DFT results

| crystal | space group | theory | remark | volume [Å³ per atom] | lab value |
|---|---|---|---|---|---|
| YNiAl | P6̄2m | DFT (r2SCAN) | - | 18.1 | - |
| orthorhombic dimolybdenum carbide | - | PET-OMATPES (a learned potential that was trained on r2SCAN), at its own relaxed structure and not DFT's | - | 12.4 | - |
| PrNi | Cmcm | r2SCAN0 | - | 22.2 | volume 22.06 Å³/atom (diffraction) |
| PbCu2O2 | C2/c | revTPSS | - | 14.5 | volume 15.08 Å³/atom (diffraction) |
| CrB-type ZrPd | - | DFT (r2SCAN) | - | 19.0 | - |
| rock-salt lanthanum monosulfide | - | revPBE | - | 25.9 | volume 24.24 Å³/atom (diffraction) |
| hcp Tc | P63/mmc | r2SCAN+D4 | - | 14.1 | volume 14.30 Å³/atom (diffraction) |
| ZrGeTe₄ | Cmc2₁ | r2SCAN-L | - | 31.4 | volume 29.04 Å³/atom (150 K, diffraction) |
| NaAlGe | P4/nmm | PBE+D3 | - | 20.6 | volume 21.46 Å³/atom (diffraction) |
| cubic double perovskite strontium aluminum niobate | - | hybrid DFT (HSE06) | - | 11.7 | - |
| zircon-type erbium orthovanadate | - | B3LYP | - | 13.3 | volume 13.17 Å³/atom (diffraction) |
| Pb₅S₂I₆ | C2/m | rVV10 | - | 37.0 | volume 35.26 Å³/atom (diffraction) |
| demicheleite-(Cl) (bismuth sulfochloride) | Pnma | DFT (PBEsol) | - | 25.5 | volume 25.33 Å³/atom (diffraction) |
| Zn3As2 | P42/nmc | RPBE | - | 22.0 | volume 20.33 Å³/atom (diffraction) |
| CsCl-type LaAg | Pm3̄m | PBE+D3 | - | 26.7 | volume 26.58 Å³/atom (diffraction) |
| inverse spinel copper ferrite | Imma | HSEsol | - | 10.3 | - |
| Mn3B4 | Immm | DFT (PBE) | - | 8.0 | volume 8.24 Å³/atom (diffraction) |
| SmRh₂ | Fd3̄m | optB86b-vdW | - | 17.9 | volume 17.61 Å³/atom (diffraction) |
| rhenium tetraboride | P6₃/mmc | r2SCAN+rVV10 | - | 8.0 | - |
| B2 ZrRu | Pm3̄m | PET-OMATPES (a learned potential that was trained on r2SCAN), at its own relaxed structure and not DFT's | - | 17.4 | volume 17.21 Å³/atom (diffraction) |
| CsSc(SeO3)2 | Pnma | hybrid DFT (HSE06) | - | 17.9 | volume 17.12 Å³/atom (298 K, diffraction) |
| aluminum tungstate | Pbcn | hybrid DFT (HSE06) | - | 15.6 | - |
| alpha-lanthanum sulfide | - | DFT (PBE) | - | 25.2 | volume 25.78 Å³/atom (diffraction) |
| BiCdO₂Cl | P2₁/m | RPBE | it relaxed far from the starting structure | 22.9 | volume 18.65 Å³/atom (293 K, diffraction) |
| Ba₃Bi₂TeO₉ | P3̄c1 | hybrid DFT (HSE06) | - | 16.4 | volume 16.41 Å³/atom (diffraction) |
| rock-salt rubidium iodide | Fm3̄m | MACE-MPA-0 (a learned potential that was trained on PBE), at its own relaxed structure and not DFT's | - | 51.7 | volume 49.21 Å³/atom (diffraction) |
| chalcopyrite ZnGeAs2 | I-42d | vdW-DF2 | - | 25.8 | volume 22.40 Å³/atom (diffraction) |
| Pb₂(VO)₃(SeO₃)₅ | Pnma | r2SCANh | - | 14.7 | volume 14.74 Å³/atom (293 K, diffraction) |
| beta-brass (CuZn) | - | vdW-DF3-opt2 | - | 12.7 | volume 12.77 Å³/atom (diffraction) |
| zircon-type yttrium arsenate | I4₁/amd | SCAN | - | 13.1 | volume 12.40 Å³/atom (diffraction) |
| A15 Mo3Ga | Pm-3n | PET-OMat (a learned potential that was trained on PBE), at its own relaxed structure and not DFT's | - | 15.2 | volume 15.05 Å³/atom (2 K, diffraction) |
| bismuth selenoiodide | Pnma | r2SCAN+D3 | - | 33.2 | volume 32.34 Å³/atom (293 K, diffraction) |